We ran GGA-PBEsol on BiNaSe₂ [#160] and found that its volume is 33.5 Å³ per atom. When Ag₃Ga₂Zn₃ [#38] is calculated with MACE-MPA-0 (machine-learned potential), the volume is 16.6 Å³ per atom. When O3-sodium cobalt oxide [#166] is calculated with PBE+U, the volume is 9.7 Å³ per atom. When Al₆WZr [#12] (biaxial ε∥ = +1%, (001) plane) is calculated with SevenNet-l3i5 (machine-learned potential), the volume is 16.3 Å³ per atom. When HgSeTe₇Zn₇ [#6] (uniaxial [001] strain of +2%) is calculated with GGA-PBE, the volume is 30.0 Å³ per atom. We ran GGA-PBEsol on B₄Co₂NiPt [#6] (biaxial ε∥ = -1%, (100) plane) and found that its volume is 8.3 Å³ per atom. When unstrained LaNi3 (R-3m) is measured, the volume is 15.56 Å³/atom (diffraction). We ran CHGNet 0.3.0 (machine-learned potential) on LaNi₃ [#166] (biaxial ε∥ = +0.5%, (0001) plane) and found that its volume is 15.4 Å³ per atom. We ran GGA-PBEsol on C₆Si₅Sn [#156] (uniaxial [0001] strain of -4.5%) and found that its volume is 10.8 Å³ per atom. Measurements on unstrained NbO (Pm-3m) find a volume of 12.44 Å³/atom (diffraction). We ran GGA-PBE on niobium monoxide (NbO) [#221] (biaxial ε∥ = -2%, (001) plane) and found that its volume is 12.5 Å³ per atom. We ran r²SCAN on In₃N₄Sc [#6] and found that its volume is 15.3 Å³ per atom. We ran GGA-PBEsol on HfO₆SnSr₂ [#123] (at 6 GPa) and found that its volume is 13.1 Å³ per atom. Measurements on TaAl3 (I4/mmm) at ambient pressure find a volume of 15.75 Å³/atom (293 K, diffraction). We ran SCAN on D022 tantalum trialuminide [#139] (at 4 GPa) and found that its volume is 15.1 Å³ per atom. We ran GGA-PBEsol on GaAlN2 [P3m1] and found that its volume is 10.9 Å³ per atom. In experiments on Pd (Fm-3m), the volume is 14.71 Å³/atom (diffraction). When hcp palladium is calculated with LDA, the volume is 14.3 Å³ per atom. When cobalt digermanide (CoGe₂) [#139] is calculated with GGA-PBEsol, the volume is 13.7 Å³ per atom. When Ga4AlP4As [Imm2] is calculated with PET-OMat-S (machine-learned potential), the volume is 21.4 Å³ per atom. When MgZn2O3 [Cmc21] (Cmc21 order with 56% unlike pairs) is calculated with SevenNet-l3i5+D3(BJ) (machine-learned potential), the volume is 12.1 Å³ per atom. As measured, NaNO3 (R-3c) has a volume of 12.28 Å³/atom (diffraction). We ran LDA on soda niter (sodium nitrate) and found that its volume is 11.2 Å³ per atom. When PdReSe₂Te₂ [#6] is calculated with r2SCAN+rVV10, the volume is 22.8 Å³ per atom. When As₂CrKS₇ [#5] (biaxial ε∥ = +1.6%, (001) plane) is calculated with GGA-PBEsol, the volume is 25.3 Å³ per atom. As measured, MoB (I41/amd) has a volume of 10.23 Å³/atom (diffraction). We ran PET-OMat-S (machine-learned potential) on CrB-type molybdenum monoboride and found that its volume is 10.4 Å³ per atom. When Li2CuS2 [P-4m2] (P-4m2 order with 67% unlike pairs) is calculated with vdW-DF2, the volume is 18.6 Å³ per atom. When GaInSeTe [#187] is calculated with PBE+D3(BJ), the volume is 29.5 Å³ per atom. When AlBP₂ [#115] is calculated with PET-OMat-S (machine-learned potential), the volume is 16.0 Å³ per atom.